Rb2SiP4O13 (P-1): theory against experiment

Volume: calculated: r2SCAN meta-GGA 14 Å³/atom | experiment: 13.85 Å³/atom (diffraction)